Formula; Symmetry; Case; Functional; Remark; Result; lab value
LaScB4C4; P4/m; -; MACE-MPA-0 (machine-learned potential); -; energy of formation -0.39 eV per atom; -
zincblende CSi; -; under uniaxial strain of -1.5% in the [001] direction, other dimensions fixed; PBE; -; "hole mass (harmonic mean over directions) 0.492 m_e; energy relative to the unstrained cell 2.888 meV/atom; uniaxial stress, positive in tension -5.799 GPa"; unstrained CSi (3C, F-43m): hole mass 0.45 m_e
ordered Mg0.5Cd0.5; P3m1, trigonal; biaxially strained by +1.5% in the (0001) plane; PBE; doubtful; energy relative to the unstrained cell 1.977 meV/atom; -
TaNbSb2; Cc; -; PET-OMat-S+D3(BJ) (machine-learned potential); -; bulk modulus 143 GPa; -
CaPbSn2O6; Amm2; -; vdW-DF; -; calculated smallest direct gap 0.994 eV; -
Al2O6SrZr; I-42m, tetragonal; -; MACE-MPA-0+D3(BJ) (machine-learned potential); without LO-TO splitting; top optical phonon 754 cm⁻¹; -
InSn3; Fm-3m; -; WC; -; calculated band gap 0.00 eV; -
CdO6Zn5; P-4m2, tetragonal; -; SevenNet-l3i5 (machine-learned potential); -; volume 13.1 Å³ per atom; -
O2PbSn; P4mm, tetragonal; -; LDA; -; volume 17.5 Å³ per atom; -
AlO4V2; I41/amd, tetragonal; (001)-plane biaxial strain: -1.5%, cell clamped out of plane; PBE; doubtful; "density of states within about 0.4 eV of the Fermi level 0.352 states/eV per atom; energy relative to the unstrained cell 7.122 meV/atom"; -
Bi2SiZn; P3m1, trigonal; -; PET-MAD-S 1.6 (machine-learned potential); -; lowest optical phonon at the zone centre (negative if imaginary) 36.57 cm⁻¹; -
cubic perovskite BaO3Zr; -; -0.8% [111] uniaxial strain; PET-OMAD-S (machine-learned potential); -; volume 14.6 Å³ per atom; unstrained BaO3Zr (Pm-3m): volume 14.73 Å³/atom (diffraction)
MgHgF4; Cmmm; -0.8% biaxial strain in the (100) plane; LDA; -; "energy relative to the unstrained cell 1.771 meV/atom; mean in-plane stress, positive in tension -2.045 GPa"; -
pyrochlore Dy2Hf2O7; -; +1.5% [110] uniaxial strain; PET-OMat-S (machine-learned potential); -; volume 13.2 Å³ per atom; -
Sc2GaAlO6; R3; -; PBE0; -; calculated smallest direct gap 6.947 eV; -
HfZr2O6; Immm; -; PBEsol; -; longest distance from O to its first shell of neighbours 2.196 Å; -
ordered W0.25Mo0.75S0.75Te1.25; Pm, monoclinic; -; PBEsol; doubtful: it includes the strain energy of another functional's geometry; energy of formation -0.47 eV per atom; -
Ti2GeSi3; C222; +5.4% shear strain between [010] and [001]; r2SCAN; -; "mean distance to the nearest neighbour 2.537 Å; shortest distance from Ti to its first shell of neighbours 2.553 Å; longest distance from Ti to its first shell of neighbours 2.854 Å"; -
ordered Ta0.5Nb0.5WO4; Pm, monoclinic; -; r2SCAN; -; density of states within about 0.4 eV of the Fermi level 0.361 states/eV per atom; -
B12Y; Fm-3m, cubic; -; PBEsol; doubtful; density of states within about 0.4 eV of the Fermi level 0.075 states/eV per atom; -
CN2TaW2; P3m1, trigonal; P = 2 GPa; PBEsol; -; volume 12.2 Å³ per atom; -
InMn2O10V2; C2/m, monoclinic; -; PBE+U; -; volume 12.8 Å³ per atom; -
Fe8PtNi3; P-3m1; -; PBEsol; -; "density of states within about 0.4 eV of the Fermi level 1.131 states/eV per atom; spin polarisation near the Fermi level -46.35 %; largest spin moment on one atom 2.627 μB"; -
ClCrO; -; 2D sheet, biaxially strained in plane by +1.6%; LDA (VWN); -; net moment 1.00 μB per atom; -
PtNiGeSi; Pmn21; -1.5% uniaxial strain along [010]; LDA; -; "density of states within about 0.2 eV of the Fermi level 0.264 states/eV per atom; energy relative to the unstrained cell 1.429 meV/atom; uniaxial stress, positive in tension -1.776 GPa"; -
CTi; P63mc, hexagonal; -; PBE; without LO-TO splitting; top optical phonon 834 cm⁻¹; -
ZnGeN2; P-6m2; -; r2SCAN+D3(BJ); -; volume 12.7 Å³ per atom; ZnGeN2 (Pna21): volume 11.40 Å³/atom (diffraction)
KLaTe2; R-3m; -; LDA; -; energy of formation -1.50 eV per atom; -
SnSe2; -; sheet; LDA; -; electron affinity 5.43 eV; -
Al2InGaSe6; P-6m2; -; PBEsol; -; "density 4.916 g/cm³; mean distance to the nearest neighbour 2.578 Å; lattice constant a 4.162 Å; lattice constant c 16.04 Å; mean distance from the Al site to its 6 nearest neighbours 2.707 Å"; -
PbSSeSn; Pmm2, orthorhombic; -3% [001] uniaxial strain; PET-OMat-S (machine-learned potential); -; "energy relative to the unstrained cell 2.437 meV/atom; uniaxial stress, positive in tension -0.941 GPa"; -
C4CrMoW2; Pmm2, orthorhombic; (001)-plane biaxial strain: -1.5%, cell clamped out of plane; PBEsol; -; "mean distance to the nearest neighbour 2.105 Å; shortest distance from Cr to its first shell of neighbours 2.080 Å; longest distance from Cr to its first shell of neighbours 2.098 Å"; -